[GGA-PBEsol] Sr6IrPt (P-31c): electronic density of states near the Fermi level (within about 0.4 eV) = 0.600 states/eV per atom
[r²SCAN+rVV10] MnS2O6F2 (P-3), neutral O vacancy, 33-atom cell: M_tot per cell = 15 μ_B, maximum spin magnetic moment on a single atom = 4.396 μ_B
[r²SCANh] Hg7Se2Te5 (P1), V substituting for Hg (site 5 of 7), 1 in 14 (remark: doubtful: the moment doesn't fit the electron count, so bands are partly filled on this k-mesh): calculated energy gap between occupied and unoccupied states = 0.000 eV, M_tot per cell = 2.5 μ_B, maximum spin magnetic moment on a single atom = 2.417 μ_B
[GGA-PBEsol] Co₂GaGe₂ (P3̄m1, #164): C33 = 341.4 GPa, C44 = 60.69 GPa, Poisson's ratio (Voigt–Reuss–Hill average) = 0.314, longitudinal sound speed in the polycrystalline material = 5.410 km s⁻¹, aggregate shear-wave velocity V_S = 2.817 km s⁻¹, Debye temperature (elastic) = 395.5 K
[r²SCAN] AmOCl (P4/nmm) (remark: doubtful): electronic density of states near the Fermi level (within about 0.2 eV) = 0.565 states/eV per atom, near-E_F spin polarization = 100 %
[HSE] LuTlPo₂ (R3̄m, #166), (112̄0) slab, 8.8-Å-thick slab: nearest-neighbor distance averaged over all atoms = 3.110 Å, separation of the film's two opposite outermost atomic planes = 7.269 Å, smallest interatomic separation = 2.980 Å
[r²SCAN+rVV10] Hf₂Ta₃Si₄ (P2₁/c, #14), neutral vacancy on the Si sublattice (VSi) (next to 4 Hf, 1 Si and 4 Ta), 36-atom supercell: electronic density of states near the Fermi level (within about 0.4 eV) = 0.292 states/eV per atom
[HSE] gallium mononitride, Cu-on-Ga substitution (CuGa), 1-in-18 replacement (remark: doubtful: the run may have ended in a false, metastable or unconverged electronic or spin state): calculated largest energy gap near the Fermi level = 1.318 eV, calculated energy gap between occupied and unoccupied states = 0.000 eV; vs measured: undoped GaN (2H, P63mc): band gap 3.5 eV (2 K, gap at Gamma)
[r²SCAN] InGaAs₂ (P4/mmm, #123): electronic density of states near the Fermi level (within about 0.4 eV) = 0.478 states/eV per atom, VRH shear modulus G = 36.64 GPa, Young's modulus (Voigt–Reuss–Hill average) = 94.78 GPa, alloy formation enthalpy from the Fm3̄m parent compounds InAs and GaAs = 42.21 meV per atom, Poisson's ratio (Voigt–Reuss–Hill average) = 0.293, longitudinal sound speed in the polycrystalline material = 4.365 km s⁻¹
[PET-MAD-S 1.6 (machine-learned potential)] Zr3Pt4Si4 (Immm), neutral B interstitial, 33-atom cell, from the pure elements: formation energy = 2.17 eV
[TASK] La₂PdO₂ (I4/mmm, #139): calculated largest energy gap near the Fermi level = 0.771 eV, calculated energy gap between occupied and unoccupied states = 0.771 eV
[optB86b-vdW] Sn₅S₆ (C2/m, #12), (010) slab, 11.2-Å-thick slab: E_vac − E_CBM = 4.49 eV
[GGA-PBEsol] potassium hexafluoroosmate(V) (R3̄, #148): maximum spin magnetic moment on a single atom = 2.074 μ_B
[HSE06+D3(BJ)] Bi₅SbSe₃Te₆ (Cm, #8), free-standing 2D crystal, 1-layer (remark: doubtful): valence band maximum below the vacuum level = 5.81 eV
[PET-OMat-S (machine-learned potential)] Nb₂MoWSe₈ (Pmm2, #25) (remark: doubtful: it includes the strain energy of another functional's geometry): E_form = -0.72 eV atom⁻¹
[HSE] Na₂AgAsS₄ (I4̄, #82), neutral S antisite on the Ag site (SAg), 32-atom cell, chemical potentials of the pure elements (remark: doubtful: it includes the strain energy of another functional's geometry): formation energy = 1.74 eV
[GGA-PBEsol] indium(I) tetraiodoindate(III) (Pnna, #52), (001) slab, 11.0-Å-thick slab: valence band maximum below the vacuum level = 5.91 eV
[GGA-PBEsol] Ca₃Co₄Ga₂ (C2/m, #12), (010) slab, 8.2-Å-thick slab: work function φ = 3.46 eV
[HSE] ZnTiSiO5 (Cc), Bi substituting for Si, 1 in 4: ΔE_sub = 8.07 eV
[HSE] Rh5CuAl4 (P4/mmm): electronic density of states near the Fermi level (within about 0.2 eV) = 0.195 states/eV per atom
[optB88-vdW] Sr₄SbP₂ (I4̄2d, #122), As-on-Sb substitution (AsSb), 1-in-4 replacement: electronic density of states near the Fermi level (within about 0.4 eV) = 0.810 states/eV per atom
[r²SCAN+SOC] NbRh₂Al₃ (P4/mmm, #123): electronic density of states near the Fermi level (within about 0.2 eV) = 0.362 states/eV per atom
[MS0] Li5AlS4 (P21/m), Mg substituting for Al, 1 in 4 (remark: doubtful: it includes the strain energy of another functional's geometry): ΔE_sub = 1.98 eV
[rev-vdW-DF2] IrSF (P3m1, #156): calculated E_g (direct) = 1.953 eV
[optB88-vdW] CsScMnBr₆ (P312, #149), (112̄0) slab, 13.6-Å-thick slab: valence band maximum below the vacuum level = 5.97 eV
[r²SCAN] Y3ZrO (Pm-3m), neutral O vacancy, 40-atom cell: average outward displacement of the defect's nearest neighbors = 0.112 Å, largest atomic shift in the host crystal = 0.112 Å
[GGA-PBEsol] YAu4 (C2/m), (100) surface, 10.0 Å film: electronic density of states near the Fermi level (within about 0.2 eV) = 0.394 states/eV per atom
[HSE] scandium orthovanadate (P2/c, #13): calculated largest energy gap near the Fermi level = 3.520 eV, calculated energy gap between occupied and unoccupied states = 3.520 eV; vs measured: ScVO4 (I41/amd): optical gap 3.49 eV (77 K, lowest band of the luminescence excitation spectrum)
[r²SCAN] MgY2Ag, (110) film, about 10 Å thick, with Au for the outermost Ag: electronic density of states near the Fermi level (within about 0.2 eV) = 0.942 states/eV per atom
[HSE] Sc₄Rh₂AuCu (R3̄m, #166), Pd-on-Cu substitution (PdCu), 1-in-4 replacement: electronic density of states near the Fermi level (within about 0.4 eV) = 0.457 states/eV per atom
[SCAN+rVV10] NiAu₄Cu₂ (I4/mmm, #139): electronic density of states near the Fermi level (within about 0.4 eV) = 0.448 states/eV per atom
[r²SCAN+rVV10] HgZn4S2Te3 (R3m), (11-20) surface, 4.1 Å film: specific surface energy = 0.26 J/m²